Computed values

Ca3Al3N5 (P-1) was studied in GW (G₀W₀@r2SCAN), where its calculated energy gap equals 4.30 eV.
Within r2SCAN+rVV10, CuHg2BS4 (I-42m, tetragonal) is found to have a calculated energy gap of 0.50 eV.
Within HSE06 hybrid DFT, face-centered cubic neon is found to have a calculated energy gap of 14.35 eV. When Ne (Fm-3m) is measured, the band gap is 21.69 eV (fcc).
Within DD-r2SCANH with spin-orbit coupling, CaGeN2 (I-42d) is found to have a calculated energy gap of 4.67 eV.
Within HSE06 hybrid DFT, SrPt(PO4)2 (C2/m, monoclinic) is found to have a calculated energy gap of 3.48 eV.
Within HSE06 hybrid DFT, Cs2LiAsO4 (Cmc21, orthorhombic) is found to have a calculated energy gap of 5.82 eV.
As2TeSe2 (C2/m) was studied in an optimally tuned hybrid with spin-orbit coupling, where its calculated energy gap equals 1.00 eV. In experiments on As2TeSe2 (amorphous), the optical gap is 1.01 eV (optical absorption edge).
CaOs2P2 (I4/mmm, tetragonal) was studied in r2SCAN+rVV10, where its calculated energy gap equals 0.00 eV.
Within r2SCAN meta-GGA, CaTa3S6 (P63/mcm, hexagonal) is found to have a calculated energy gap of 0.00 eV.
Within r2SCAN0, BiMg8Sc15O32 (R-3m, rhombohedral) (spin-unpolarized) is found to have a calculated energy gap of 5.13 eV.
Within HSE06 hybrid DFT, Ba3Sn2 (P43212, tetragonal) is found to have a calculated energy gap of 0.75 eV.
Within DD-r2SCANH with spin-orbit coupling, chalcopyrite copper indium sulfide (I-42d, tetragonal) is found to have a calculated energy gap of 1.06 eV. Experiment gives it a band gap of 1.5 eV (chalcopyrite).
CdAsS3 (C2/m, monoclinic) was studied in HSE06 hybrid DFT, where its calculated energy gap equals 2.58 eV.
MgInBr3 (Pnma, orthorhombic) was studied in DD-RSH-CAM with spin-orbit coupling, where its calculated energy gap equals 3.03 eV.
Within r2SCANh, YCuTe2 (P2/m, monoclinic) is found to have a calculated energy gap of 0.92 eV. As measured, YCuTe2 (low-temperature trigonal, P-3m1) has a band gap of 0.6 eV (ceramic).
Within HSE06 hybrid DFT, GdLuI6 (R3) is found to have a calculated energy gap of 3.58 eV.
LiBiS2 (R-3m, rhombohedral) was studied in an optimally tuned hybrid with spin-orbit coupling, where its calculated energy gap equals 1.31 eV.
Within an optimally tuned hybrid with spin-orbit coupling, SrCuSF (P4/nmm, tetragonal) is found to have a calculated energy gap of 3.37 eV. When it is measured, the band gap is 3.1 eV.
silicon monoselenide (SiSe) (P21/c, monoclinic) was studied in r2SCAN meta-GGA, where its calculated energy gap equals 0.53 eV.
Within HSE06 with spin-orbit coupling, Bi2In4S9 (P21/m) is found to have a calculated energy gap of 2.17 eV.
CaZnSi2P4 (I-4, tetragonal) was studied in DD-r2SCANH with spin-orbit coupling, where its calculated energy gap equals 1.88 eV.
Within GW (G₀W₀@r2SCAN), indium monosulfide (InS) (Pnnm, orthorhombic) (start: r²SCAN) is found to have a calculated energy gap of 2.70 eV. Experimentally, it has a band gap of 1.9 eV (orthorhombic).
Th2C2Te (C2/m, monoclinic) was studied in HSE06 hybrid DFT, where its calculated energy gap equals 0.00 eV.
Within DD-r2SCANH with spin-orbit coupling, Sr2F5 (C2/m, monoclinic) is found to have a calculated energy gap of 7.67 eV.